Calculated properties

With PW91, we obtain for Re substituting for Ru in FeSi-type RuSi (space group P213) (25% Re) a calculated energy gap between occupied and unoccupied states of 0.000 eV.
With DFT (PBEsol), we obtain for a nanosheet of trigonal MoSeTe (space group P-3m1) (1-layer slab) a calculated band gap of 1.27 eV.
When HfO2 (phase not stated) is measured, the formation enthalpy is -266 kcal/mol (298 K). With DFT (PBE), we obtain for rutile hafnium oxide a formation energy of -3.44 eV atom⁻¹.
With DFT (PBEsol), we obtain for the monoclinic Ga2Al2SiO8 (001) surface (space group C2/m) (d_slab = 22.5 Å) an IP of 6.68 eV.
With HSE06 hybrid DFT, we obtain for the (001) surface of CsGaS2-mC16 (space group C2/c) (5.5 Å film) an IP of 5.67 eV.
Experimentally, bulk YNbO4 (C2/c) has an optical gap of 4.4 eV (luminescence excitation spectrum). With rSCAN, we obtain for the monoclinic yttrium niobate (100) surface (space group P21) (d_slab = 5.1 Å) a calculated band gap of 3.11 eV.
Calculations on a neutral missing platinum atom (v(Pt)) in 1T-platinum diselenide (space group P-3m1) (27-site supercell) with PBE+D3(BJ) yield a mean density of states in a window of roughly ±0.4 eV centred on EF of 0.294 states/eV per atom.
Calculations on a neutral germanium-on-silicon antisite defect (Ge(Si)) (site 2 of 2) in tetragonal GeSi5N8 (space group I-4) (28-site supercell) with LAK yield a calculated max. energy gap near EF of 4.885 eV and a calculated energy gap between occupied and unoccupied states of 4.885 eV.
Calculations on monoclinic SnSi2O6 (space group C2) with HSE03 yield a calculated max. energy gap near EF of 4.968 eV and a calculated energy gap between occupied and unoccupied states of 4.968 eV.
Calculations on Zn4Sn2SiGeN8 (space group P1) with PET-OMAD-S+D3(BJ) (machine-learned potential) yield an atomic volume of 11.8 Å³/atom.
Calculations on a neutral hydrogen interstitial defect (H(i)) in ε-indium monoselenide (-2% biaxial strain in the (0001) plane, 32-atom supercell) with revPBE+D3(BJ) (remark: doubtful: the moment doesn't fit the electron count, so bands are partly filled on this k-mesh) yield a total magnetization of the cell of 0.555 μB and a largest atomic spin magnetic moment of 0.026 μB.
Calculations on the (10-10) surface of Hf2CH (space group R-3m) (3.8 Å film) with DFT (PBEsol) yield a specific surface energy of 2.56 J m⁻².
With GLLB-SC, we obtain for a nanosheet of rhombohedral SnZnS2 (space group R3m) (1-layer slab) an electron effective mass of 0.61 mₑ.
With PET-OMAD-S (machine-learned potential), we obtain for Hf3S3TeSe2 (space group C2/m) (remark: doubtful: it includes the strain energy of another functional's geometry) a formation energy of -1.37 eV atom⁻¹.
Calculations on a nanosheet of monoclinic Bi4SSe5 (space group C2/m) (N = 2 layers) with PBE+D3(BJ) yield a CBM depth below vacuum of 5.08 eV.
With MACE-MPA-0 (machine-learned potential), we obtain for tetragonal Ga2Sc2PN3 (space group I4/mmm) a formation energy of -0.75 eV atom⁻¹.
Calculations on the rhombohedral GeSiCSn (11-20) surface (space group R3m) (d_slab = 5.6 Å) with DFT (PBEsol) yield a workfunction of 4.84 eV.
With DFT (PBEsol), we obtain for Hf substituting for Lu in Lu2CdS4 (space group I41/amd) (1 in 8) a unit-cell parameter a of 7.721 Å, a cell length c of 10.89 Å, a ⟨dNN⟩ (dopant site, 6-fold coordination) of 2.552 Å and a ΔV_atom/V_atom of -1.170 %.
In the lab, CaZrO3 (Pnma) shows a formation enthalpy of -1767 kJ/mol (298 K, Kubaschewski's thermochemical tables). With DFT (PBEsol), we obtain for orthorhombic calcium zirconate (remark: doubtful: it includes the strain energy of another functional's geometry) a formation energy of -3.40 eV atom⁻¹.
Calculations on a sheet of GaSe with HSE06@PBE yield an IP of 6.20 eV.
With DFT (PBEsol), we obtain for a neutral As interstitial in InGaAs2 (space group P3m1) (36-atom cell) a calculated energy gap between occupied and unoccupied states of 0.000 eV.
Calculations on germanium incorporated on the silicon sublattice (Ge(Si)) (next to 2 Mo, 4 Pt and 2 Si) in orthorhombic MoPt2Si3 (space group Pmc21) (1/12 substitution) with DFT (PBE) (remark: doubtful: it includes the strain energy of another functional's geometry) yield a substitutional energy of 0.62 eV.
With DFT-LDA, we obtain for sodium incorporated on the lithium sublattice (Na(Li)) in tetragonal LiTi2O4 (space group I41/amd) (1/4 substitution) (remark: doubtful: it includes the strain energy of another functional's geometry) a substitutional energy of 0.91 eV.
Calculations on orthorhombic Mg3Ni18Pt2B6 (space group Fmm2) (middle one of the dopant pairs) with DFT (PBEsol) yield a pair interaction energy (negative = attractive) of -0.071 eV.
Calculations on Bi substituting for S (next to 1 Mo and 2 Nb) in NbWMo2S8 (space group Pmm2) (1 in 16) with rev-vdW-DF2 yield a substitutional energy of 2.33 eV.
Calculations on HfSiC2 (space group P3m1) with DFT (PBEsol) (remark: doubtful) yield an average electronic part of the relative permittivity of 14.24.
Calculations on the monoclinic AlNO4 (100) surface (space group P21) (d_slab = 11.6 Å) with PW91 (remark: doubtful: it includes the strain energy of another functional's geometry) yield a specific surface energy of -0.59 J m⁻².
With rev-vdW-DF2, we obtain for a nanosheet of rhombohedral molybdenum disulfide (1-layer slab) an electron effective mass of 0.47 mₑ.
Calculations on a neutral carbon interstitial defect (C(i)) in cubic manganese (space group Fm-3m) (pure-element reservoirs, 27-atom supercell) with SevenNet-l3i5 (machine-learned potential) yield a ΔEf of 0.17 eV.
Calculations on the tetragonal In3P2Sb (100) surface (space group I-4m2) (d_slab = 6.5 Å) with DFT-LDA yield a CBM depth below vacuum of 4.85 eV.
Calculations on orthorhombic zirconium germanate (space group Cmmm) with HSE06@PBE yield a calculated band gap of 3.24 eV.
Calculations on the (11-20) surface of HfMoN2 (space group P-6m2) (8.9 Å film) with r2SCAN meta-GGA yield a mean density of states in a window of roughly ±0.2 eV centred on EF of 0.581 states/eV per atom.